Calculated properties

- rock-salt CaO (Fm-3m): N12 ε(0) 16 [measured: static permittivity 11.1 (infrared dielectric response)]
- monoclinic ScIn2AlN4 (C2/m, monoclinic): PBEsol speed of sound (shear waves, polycrystal) 4.217 km/s, Debye temperature from elastic constants 624.0 K
- tetragonal ZnNbPt2 (P4/mmm, tetragonal): LDA C33 316.8 GPa, C44 130.2 GPa, Hill-averaged Poisson ratio 0.310, longitudinal sound velocity v_l (polycrystalline) 4.919 km/s, speed of sound (shear waves, polycrystal) 2.581 km/s, Debye temperature from elastic constants 351.7 K
- rhombohedral CaSnTe2 (R-3m, rhombohedral): r2SCAN directional harmonic mean hole mass ⟨1/m_h*⟩⁻¹ 0.242 m₀
- trigonal SnSbAsO6 (P312, trigonal): SOGGA incompressibility 114 GPa
- tetragonal SrMoSe4 (I41/a, tetragonal): PET-OMat-S (machine-learned potential) ΔH_f -0.8 eV per atom
- rhombohedral In2Al3As2Sb3 (R3m, rhombohedral), -3% biaxial strain in the (0001) plane: PBEsol (remark: without LO-TO splitting) top zone-centre optical mode 364 cm^-1
- double perovskite Cs2NaScBr6 (Fm-3m, cubic): DD-r²SCANH calculated lowest direct bandgap 6.209 eV
- rhombohedral zinc indium selenide (R3m, rhombohedral), on the lattice of ZnIn2S4: SevenNet-l3i5+D3(BJ) (machine-learned potential) (remark: without LO-TO splitting) top zone-centre optical mode 277 cm^-1
- orthorhombic Na2SnGeTe4 (Fmm2, orthorhombic): SCAN+rVV10 (remark: doubtful) directional harmonic mean hole mass ⟨1/m_h*⟩⁻¹ 0.579 m₀
- CsRbSn2O3 (R-3m): HISS lowest optical-branch frequency at the BZ center (negative for an imaginary mode) 47.56 cm^-1
- PdAuZn (Cm), -2.25% biaxial strain in the (001) plane, other dimensions held: PBEsol (remark: without LO-TO splitting) top zone-centre optical mode 220 cm^-1
- hexagonal SnPt3Ge2 (P6/mmm, hexagonal): r²SCAN+rVV10 ΔH_f -0.2 eV per atom
- trigonal LiHgSBr (P3m1, trigonal): v2-sregTM calculated E_g 0.7 eV
- orthorhombic Y2Co4AlGa3 (Amm2, orthorhombic): HSE06 atomic volume 16 Å^3/atom
- tetragonal Nb3Mo2Rh (P4/mmm, tetragonal): PBEsol ρλ figure of merit for basal-plane transport 11.22 10⁻¹⁶ Ω m², ρ_0 × λ (∥ c) 18.27 10⁻¹⁶ Ω m², Hill-averaged Poisson ratio 0.355, longitudinal sound velocity v_l (polycrystalline) 5.809 km/s, speed of sound (shear waves, polycrystal) 2.752 km/s, Debye temperature from elastic constants 365.0 K
- hexagonal Mg3Y3IrSi2 (P-62m, hexagonal): PET-OMat-S (machine-learned potential) C44 61.91 GPa, Hill-averaged Poisson ratio 0.229, longitudinal sound velocity v_l (polycrystalline) 5.335 km/s, speed of sound (shear waves, polycrystal) 3.162 km/s, Debye temperature from elastic constants 376.4 K
- tetragonal Al4C2SSe (I-4, tetragonal), +1.8% shear strain between [100] and [001]: DD-PBE0 calculated lowest direct bandgap 2.376 eV
- hexagonal SrCu2Ga3 (P6/mmm, hexagonal): WC density of states N(E) averaged over approximately E_F ± 0.2 eV 0.291 states/eV per atom
- Ga3B2P5 (R3m): PET-OMat-S (machine-learned potential) incompressibility 99 GPa
- rhombohedral TaV2MoO6 (R3, rhombohedral): vdW-DF-cx (remark: doubtful: it relaxed to a cell whose proportions differ from the given one's by over 8%) max. atomic spin moment m_s 1.822 μ_B
- monoclinic K6Au2IBr3 (C2, monoclinic): r2SCAN (remark: without LO-TO splitting) top zone-centre optical mode 140 cm^-1
- rhombohedral Ti2PtN (R-3m, rhombohedral): r2SCAN theoretical density 9.994 g/cm3, average nearest-neighbor distance ⟨d_NN⟩ 2.244 Å, lattice constant a 2.953 Å, length of lattice vector c 20.12 Å, ⟨d_NN⟩ (Pt site, 12-fold coordination) 2.861 Å
- trigonal In6PAs3Sb2 (P3m1, trigonal): PBEsol (remark: without LO-TO splitting) top zone-centre optical mode 299 cm^-1